DFT results

compound; symmetry; case; theory; result; expt.
Ge2Si; P3m1; -; r2SCAN; "unit-cell edge length a 3.951 Å; unit-cell parameter c 9.676 Å; density 4.402 g cm⁻³; average nearest-neighbor distance ⟨dNN⟩ 2.408 Å"; -
SnPbSTe; R3m; at 3 GPa; rev-vdW-DF2; "unit-cell edge length a 4.279 Å; unit-cell parameter c 20.82 Å; density 7.329 g cm⁻³; average nearest-neighbor distance ⟨dNN⟩ 2.952 Å; longest Pb bond length in the first coordination shell 3.164 Å; relative change in volume ΔV/V0 -5.440 %"; -
Bi4O3S3; C2; -; PBE+D3(BJ); "unit-cell edge length a 11.83 Å; b-axis lattice constant 3.774 Å; unit-cell parameter c 10.96 Å; density 7.844 g cm⁻³; average nearest-neighbor distance ⟨dNN⟩ 2.373 Å; cell angle beta (conventional cell) 121.9 °"; -
beta-InSe; -; at 1 GPa; PBE+D3(BJ); "unit-cell edge length a 3.986 Å; unit-cell parameter c 16.45 Å; density 5.685 g cm⁻³; average nearest-neighbor distance ⟨dNN⟩ 2.642 Å; shortest center-to-vertex distance in the Se coordination polyhedron 2.642 Å; longest Se bond length in the first coordination shell 2.642 Å"; "InSe (hexagonal, P63/mmc) at ambient pressure: density = 5.55 g/cm³; InSe (β, P63/mmc) at ambient pressure: a = 4, c = 16.62 Å (exfoliated flakes, X-ray diffraction)"
Co4Al3Fe; Im-3m; -; PBE; "unit-cell edge length a 5.696 Å; density 6.696 g cm⁻³; average nearest-neighbor distance ⟨dNN⟩ 2.466 Å"; -
LiZnP; F-43m; -; PBEsol; "unit-cell edge length a 5.674 Å; density 3.756 g cm⁻³; average nearest-neighbor distance ⟨dNN⟩ 2.457 Å; shortest center-to-vertex distance in the Zn coordination polyhedron 2.457 Å; longest Zn bond length in the first coordination shell 2.457 Å"; a = 5.779 Å (experimental value quoted from Pearson's Handbook)
TlAlF4; I4/mcm; +1.5% biaxial strain in the (110) plane; PBEsol; "unit-cell edge length a 5.128 Å; unit-cell parameter c 12.91 Å; density 6.012 g cm⁻³; average nearest-neighbor distance ⟨dNN⟩ 1.994 Å; shortest center-to-vertex distance in the F coordination polyhedron 1.792 Å; longest F bond length in the first coordination shell 1.853 Å"; "unstrained TlAlF4 (I4/mcm): a = 5.142, c = 12.807 Å (diffraction); unstrained TlAlF4 (phase not stated): density = 6.1 g/cm³"
TiVO4; -; free-standing 2D crystal; PBEsol; "unit-cell edge length a 2.906 Å; b-axis lattice constant 5.072 Å; average nearest-neighbor distance ⟨dNN⟩ 1.933 Å; z_max − z_min of the atomic positions 1.941 Å; shortest center-to-vertex distance in the Ti coordination polyhedron 1.947 Å; longest Ti bond length in the first coordination shell 1.970 Å"; -
SrZrO3; Pm-3m; at 5 GPa; PBEsol; "unit-cell edge length a 4.085 Å; density 5.525 g cm⁻³; average nearest-neighbor distance ⟨dNN⟩ 2.212 Å; ⟨dNN⟩ (Sr site, 12-fold coordination) 2.889 Å"; SrZrO3 (cubic perovskite, Pm-3m) at ambient pressure: a = 4.154 Å, density = 5.48 g/cm³ (pycnometry)
ordered ZnS0.2Se0.6Te0.2; Imm2; +1.5% biaxial strain in the (001) plane; PBEsol; "unit-cell edge length a 4.079 Å; b-axis lattice constant 4.080 Å; unit-cell parameter c 27.70 Å; density 5.212 g cm⁻³; average nearest-neighbor distance ⟨dNN⟩ 2.446 Å; shortest center-to-vertex distance in the Se coordination polyhedron 2.455 Å"; -
ordered Ge2.5Si0.5N4; I-4; -; PBE; "unit-cell edge length a 6.835 Å; unit-cell parameter c 6.773 Å; density 5.282 g cm⁻³; average nearest-neighbor distance ⟨dNN⟩ 1.821 Å; shortest center-to-vertex distance in the Ge coordination polyhedron 1.849 Å; longest Ge bond length in the first coordination shell 1.881 Å"; -
In2WO6; P42/mnm; +1% biaxial strain in the (001) plane; PBE; "unit-cell edge length a 4.926 Å; unit-cell parameter c 9.585 Å; density 7.275 g cm⁻³; average nearest-neighbor distance ⟨dNN⟩ 1.995 Å; shortest center-to-vertex distance in the W coordination polyhedron 1.932 Å; longest W bond length in the first coordination shell 1.963 Å"; -
TiCu; R-3m; -; PBEsol; "unit-cell edge length a 2.655 Å; unit-cell parameter c 13.58 Å; density 6.694 g cm⁻³; average nearest-neighbor distance ⟨dNN⟩ 2.655 Å"; TiCu (amorphous): density = 6.25 g/cm³
AgCd; Pm-3m; -; PBE; "unit-cell edge length a 3.380 Å; density 9.471 g cm⁻³; average nearest-neighbor distance ⟨dNN⟩ 2.927 Å"; a = 3.34 Å (CsCl type (B2))
TaMoS2Se2; P3m1; at 1.5 GPa; PBE+D3(BJ); "unit-cell edge length a 3.274 Å; unit-cell parameter c 12.14 Å; density 7.354 g cm⁻³; average nearest-neighbor distance ⟨dNN⟩ 2.470 Å"; -
NbMoN2; P-3m1; -; LDA; "unit-cell edge length a 2.882 Å; unit-cell parameter c 11.16 Å; density 8.973 g cm⁻³; average nearest-neighbor distance ⟨dNN⟩ 2.160 Å; shortest center-to-vertex distance in the Mo coordination polyhedron 2.153 Å; longest Mo bond length in the first coordination shell 2.166 Å"; -
Na2Nb2O3Se3; R3; -; PBE; "unit-cell edge length a 6.181 Å; unit-cell parameter c 16.87 Å; density 4.610 g cm⁻³; average nearest-neighbor distance ⟨dNN⟩ 2.229 Å"; -
Hf2P; P-62m; +3% biaxial strain in the (0001) plane; r2SCAN; "unit-cell edge length a 7.267 Å; unit-cell parameter c 3.569 Å; density 11.84 g cm⁻³; average nearest-neighbor distance ⟨dNN⟩ 2.699 Å; shortest center-to-vertex distance in the P coordination polyhedron 2.578 Å; longest P bond length in the first coordination shell 2.992 Å"; -
C15 SrIr2; -; -; PBEsol; "unit-cell edge length a 7.648 Å; density 14.02 g cm⁻³; average nearest-neighbor distance ⟨dNN⟩ 2.859 Å"; a = 7.7 Å (C15)
NbMo3N4; P-6m2; P-6m2 order with 12% unlike pairs; PBE; "unit-cell edge length a 2.879 Å; unit-cell parameter c 22.90 Å; density 8.823 g cm⁻³; average nearest-neighbor distance ⟨dNN⟩ 2.189 Å"; -
MgAg2GeTe4; I-4; -1.6% biaxial strain in the (001) plane; PBEsol; "unit-cell edge length a 6.201 Å; unit-cell parameter c 12.72 Å; density 5.587 g cm⁻³; average nearest-neighbor distance ⟨dNN⟩ 2.662 Å; shortest center-to-vertex distance in the Ge coordination polyhedron 2.615 Å; longest Ge bond length in the first coordination shell 2.615 Å"; -
WMo2; P-3m1; +1.2% uniaxial strain along [0001]; PBEsol; "unit-cell edge length a 4.420 Å; unit-cell parameter c 2.753 Å; density 13.40 g cm⁻³; average nearest-neighbor distance ⟨dNN⟩ 2.710 Å; shortest center-to-vertex distance in the W coordination polyhedron 2.713 Å; longest W bond length in the first coordination shell 2.753 Å"; -
YTaO4; P21; +1.6% biaxial strain in the (001) plane; PBEsol; "unit-cell edge length a 5.217 Å; b-axis lattice constant 5.263 Å; unit-cell parameter c 5.271 Å; density 7.744 g cm⁻³; average nearest-neighbor distance ⟨dNN⟩ 2.041 Å; shortest center-to-vertex distance in the Y coordination polyhedron 2.176 Å"; unstrained YTaO4 (phase not stated): density = 7.5 g/cm³ (Nb-activated phosphor)
LaBiTi2O6; P4/mmm; at 4 GPa; PBEsol; "unit-cell edge length a 3.881 Å; unit-cell parameter c 7.874 Å; density 7.554 g cm⁻³; average nearest-neighbor distance ⟨dNN⟩ 2.101 Å; shortest center-to-vertex distance in the Ti coordination polyhedron 1.945 Å; longest Ti bond length in the first coordination shell 1.987 Å"; -